DFT results

Zr6InSi [Pm-3] by GGA-PBEsol (remark: without LO-TO splitting) => highest Γ-point phonon frequency 236 1/cm
cubic gallium(III) arsenide, under +0.75% shear between [110] and [001] by Tersoff (force field) (remark: without LO-TO splitting) => highest Γ-point phonon frequency 350 1/cm [expt.: unstrained GaAs (F-43m): highest zone-centre phonon 269 cm⁻¹ (far-infrared ellipsometry)]
Ba2Y2AsP [Imma] by GGA-PBEsol (remark: without LO-TO splitting) => highest Γ-point phonon frequency 240 1/cm
trigonal SnTi2Te6 [P-31m] by HSE06+D3(BJ) (remark: without LO-TO splitting) => highest Γ-point phonon frequency 280 1/cm
monoclinic Y6AlGaSe4 [C2/m], (001) in-plane biaxial strain of +1.5% by PET-OMAD-S (machine-learned potential) (remark: without LO-TO splitting) => highest Γ-point phonon frequency 290 1/cm
trigonal V2Fe [P-3m1] by PET-OMat-S (machine-learned potential) (remark: without LO-TO splitting) => highest Γ-point phonon frequency 303 1/cm
orthorhombic AuGaSTe [I2_12_12_1] by PET-OMAD-S (machine-learned potential) (remark: without LO-TO splitting) => highest Γ-point phonon frequency 302 1/cm
InGa3PSb3 [P3m1], on the lattice of InGa3PAs3 by GGA-PBEsol (remark: without LO-TO splitting) => highest Γ-point phonon frequency 370 1/cm
monoclinic In2Ga2SSe3 [Pm], (001) in-plane biaxial strain of -1% by r2SCAN+D3(BJ) (remark: without LO-TO splitting) => highest Γ-point phonon frequency 309 1/cm
RuSn2 [I4/mcm], +2% biaxial strain in the (110) plane, other dimensions held by HSE (remark: without LO-TO splitting) => highest Γ-point phonon frequency 215 1/cm
orthorhombic Ga2SeS [Pmn2_1] by r²SCAN (remark: without LO-TO splitting) => highest Γ-point phonon frequency 372 1/cm [expt.: GaSe0.5S0.5 (alloy, layered hexagonal, P63/mmc): highest zone-centre phonon 340 cm⁻¹ (Raman spectroscopy)]
rhombohedral PbZn4S2Se3 [R3m], at the lattice parameters of HgZn4S2Se3 by MACE-MPA-0 (machine-learned potential) (remark: without LO-TO splitting) => highest Γ-point phonon frequency 343 1/cm
SnHg2ZnTe4 [P3m1] by r²SCAN (remark: without LO-TO splitting) => highest Γ-point phonon frequency 161 1/cm
cubic RbTaF3 [Pm-3m], under biaxial strain of -2.25% in the (001) plane, other dimensions fixed by PET-OMAD-S (machine-learned potential) (remark: without LO-TO splitting) => highest Γ-point phonon frequency 526 1/cm
rhombohedral La2CoGe [R3m] by HSE (remark: without LO-TO splitting) => highest Γ-point phonon frequency 237 1/cm
KGeO6I [P312], +2.4% uniaxial strain along [1-100] by r2SCAN+D3(BJ) (remark: without LO-TO splitting) => highest Γ-point phonon frequency 722 1/cm
tetragonal CsRbGeCl4 [I4mm], uniaxial ε_[110] = +2%, ε_⊥ = 0 by r²SCAN (remark: without LO-TO splitting) => highest Γ-point phonon frequency 210 1/cm
orthorhombic ScGeSe3 [Cmc2_1], under biaxial strain of +1% in the (010) plane, other dimensions fixed by rVV10 (remark: without LO-TO splitting) => highest Γ-point phonon frequency 252 1/cm
rhombohedral In3AlP3Sb [R3m] by r²SCAN (remark: without LO-TO splitting) => highest Γ-point phonon frequency 351 1/cm
orthorhombic indium(III) oxide [Pbcn] by PET-OMat-S (machine-learned potential) (remark: without LO-TO splitting) => highest Γ-point phonon frequency 579 1/cm [expt.: In2O3 (cubic bixbyite, Ia-3): highest zone-centre phonon 636.2 cm⁻¹ (single crystal, 10 K, Raman spectroscopy)]
stannite CZGSe, under uniaxial strain of -2.4% in the [100] direction by PET-MAD-S 1.6 (machine-learned potential) (remark: without LO-TO splitting) => highest Γ-point phonon frequency 251 1/cm
CsRbScInO4 [P2/m], on the lattice of CsRbTlInO4 by r2SCAN+D3(BJ) (remark: without LO-TO splitting) => highest Γ-point phonon frequency 475 1/cm
cubic CsRb2P [Fm-3m], at the lattice parameters of CsRb2As by GGA-PBEsol (remark: without LO-TO splitting) => highest Γ-point phonon frequency 94 1/cm
trigonal ZrWS2Te2 [P3m1] by rVV10 (remark: without LO-TO splitting) => highest Γ-point phonon frequency 351 1/cm